Task: estimate the HSE06 result for MnNb2O6 (space group Pbcn) (on the r2SCAN structure) (remark: on the structure from r²SCAN, of the electrons alone, at long wavelengths).
Answer: refractive index 2.22 and birefringence 0.107

Q: What does PBEsol give for columbite calcium metaniobate?
A: The volume is 12.4 Å³/atom.
When it is measured, the volume is 12.41 Å³/atom (diffraction).

Task: estimate the PBE+D3 result for yellow-phase cesium tin iodide (space group Pnma, orthorhombic).
Answer: calculated least direct gap 2.11 eV

Q: What does PBE0, Reuss's bound, as under hydrostatic pressure give for 1T-tin disulfide?
A: The bulk modulus is 3 GPa.
Measurements on it find a bulk modulus of 29 GPa (berndtite, single crystal, isothermal, linear P-V fit to 5 GPa, static compression).

Task: estimate the QSGW with the vertex result for Li2PbGeS4 (space group I-42m, tetragonal) (r2SCAN-optimized structure).
Answer: calculated least direct gap 3.90 eV

Q: What does r2SCAN+D4 give for ZnCr2Se4 (space group Fd-3m)?
A: The volume is 20.6 Å³/atom.

Q: What does vdW-DF-cx give for EuZnGeS4 (space group Fddd)?
A: The calculated band gap is 0.00 eV.
Experiment gives EuZnGeS4 (orthorhombic, Fdd2) a band gap of 2.26 eV (single crystal).

Task: estimate the PBE+D3 result for KF (potassium fluoride) (space group Fm-3m, cubic).
Answer: formation energy -2.81 eV/atom
As measured, it has a formation enthalpy of -568.61 kJ/mol (B1, 298 K).

Task: estimate the r2SCAN+D3 result for delta′-LiAl3.
Answer: volume 15.7 Å³/atom

Q: What does PBE0 give for cubic Laves phase GdIr2?
A: The formation energy is -0.82 eV/atom.
When it is measured, the formation enthalpy is -210 kJ/mol (powder, direct synthesis calorimetry).

Task: estimate the RPBE result for CaWO4 (calcium tungstate) (space group I4_1/a, tetragonal) (remark: without LO-TO splitting).
Answer: highest zone-center phonon frequency 883 cm-1
Measurements on it find a highest zone-centre phonon of 911 cm⁻¹ (room-temperature Raman scattering).

Task: estimate the rev-vdW-DF2 result for NaCl-type rubidium bromide.
Answer: formation energy -1.80 eV/atom
As measured, it has a formation enthalpy of -394 kJ/mol (cubic, 298 K).